DFT results

PBE+U predicts that triclinic Co3CdRb4F12 in P1, No. 1 has a volume of 17 Å³/atom. DFT-PBEsol predicts that orthorhombic MgCs2IBr3 in Immm, No. 71 (under an applied pressure of 1.5 GPa) has a volume of 36 Å³/atom. DFT-PBEsol predicts that orthorhombic Au2Ni in Cmcm, No. 63 (remark: doubtful: it relaxed to a cell whose proportions differ from the given one's by over 8%) has a volume of 15 Å³/atom. rVV10 gives orthorhombic C2H6Cl5SeTa in Cmc21, No. 36 (under an applied pressure of 0.5 GPa) a volume of 16 Å³/atom. PET-OMat-S (machine-learned potential) gives TiRu2Si in Fm-3m (-0.5% uniaxial strain along [110]) a volume of 13 Å³/atom. DFT-PBEsol gives monoclinic Al16RhCuRu6 in C2/m, No. 12 a volume of 14 Å³/atom. DFT (r2SCAN) predicts that tetragonal GaNbZr in I4/mmm, No. 139 ([110] axis strained uniaxially by +3%) has a volume of 19 Å³/atom. MACE-MPA-0 (machine-learned potential) predicts that Fe2AlSi in P4/mmm has a volume of 11 Å³/atom. DFT (r2SCAN) predicts that monoclinic Pb2SnHg3As3Sb3 in Cm, No. 8 has a volume of 33 Å³/atom. SevenNet-l3i5 (machine-learned potential) predicts that trigonal RhCuF6 in P-3, No. 147 has a volume of 13 Å³/atom. rev-vdW-DF2 predicts that monoclinic WSbBi in C2/m, No. 12 (remark: doubtful: it relaxed to a cell whose proportions differ from the given one's by over 8%) has a volume of 25 Å³/atom. TPSS gives cubic TlBaO3 in Pm-3m, No. 221 a volume of 16 Å³/atom. DFT (r2SCAN) gives hexagonal SnPdSc in P-62m, No. 189 ([0001] axis strained uniaxially by +1%) a volume of 20 Å³/atom. r2SCAN+rVV10 predicts that rhombohedral GaAlS3 in R3m, No. 160 has a volume of 19 Å³/atom. SevenNet-l3i5 (machine-learned potential) gives MgO a volume of 10 Å³/atom. Measurements on it find a volume of 9.34 Å³/atom (diffraction). DFT-PBEsol gives Ag (ε_biax = -0.75% in the (110) plane) a volume of 17 Å³/atom. As measured, unstrained Ag (Fm-3m) has a volume of 16.87 Å³/atom (diffraction). MEAM (force field) gives Mn3Ni5 in Cmmm (-2% uniaxial strain along [010]) (remark: doubtful: it relaxed to a cell whose proportions differ from the given one's by over 8%) a volume of 11 Å³/atom. DFT-PBEsol gives orthorhombic Nb2TaAs3 in Immm, No. 71 (under an applied pressure of 3 GPa) a volume of 17 Å³/atom. DFT (LDA) gives rhombohedral Ca4N2HBr in R-3m, No. 166 a volume of 17 Å³/atom. DFT (LDA) predicts that cubic TlRhFeHf in F-43m, No. 216 has a volume of 15 Å³/atom. DFT (r2SCAN) gives B2 AlIr (under an applied pressure of 8 GPa) a volume of 13 Å³/atom. DFT-PBEsol gives rhombohedral VPbZnMgO6 in R3, No. 146 a volume of 11 Å³/atom. DFT (r2SCAN) gives rhombohedral Zn6SnS7 in R3m, No. 160 a volume of 21 Å³/atom. vdW-DF-cx predicts that tetragonal Y4La4Ba in I4/mmm, No. 139 has a volume of 34 Å³/atom. optB88-vdW gives orthorhombic Cu2W3Ta in Cmmm, No. 65 ([010] axis strained uniaxially by +3%) a volume of 15 Å³/atom. DFT-PBEsol predicts that orthorhombic TiZr2HfN2 in Amm2, No. 38 has a volume of 15 Å³/atom. DFT (LDA) predicts that WMoO6 in P4/nmm has a volume of 14 Å³/atom. DFT (r2SCAN) predicts that triclinic Sn2Ba7Li2P12O40 in P-1, No. 2 has a volume of 15 Å³/atom. hybrid DFT (HSE06) gives tetragonal ordered Ta0.8Nb0.2W in P4/mmm, No. 123 a volume of 17 Å³/atom. AM05 predicts that monoclinic Zn4CdSe3Te2 in Cm, No. 8 has a volume of 26 Å³/atom. SCAN+rVV10 predicts that tetragonal As2O2Te in I4/mmm, No. 139 has a volume of 16 Å³/atom. HSE06+D3(BJ) gives monoclinic C2H12F6N6Ti in C2/m, No. 12 (under an applied pressure of 8 GPa) a volume of 7 Å³/atom.